{"formula": "RuFe₃Cd₄", "sg": "P4/mmm, No. 123", "xc": "DFT-r2SCAN", "formation enthalpy [eV per atom]": 0.41}
{"formula": "CaMnSb₂", "sg": "P4/nmm, No. 129", "case": "biaxial ε_∥ = +3%, (001) plane", "xc": "DFT (LDA)", "largest local spin magnetic moment μ_spin [μB]": 3.533}
{"formula": "YbNi₂Ge₂", "sg": "I4/mmm, No. 139", "case": "+3% uniaxial deformation along [001]", "xc": "WC", "theoretical bandgap [eV]": 0.00, "measured": "unstrained YbNi2Ge2 (I4/mmm): band gap 0 eV (a metal, no gap)"}
{"formula": "FePt₂Ga", "sg": "P4/mmm, No. 123", "xc": "DFT (LDA)", "bulk modulus B_0 [GPa]": 237}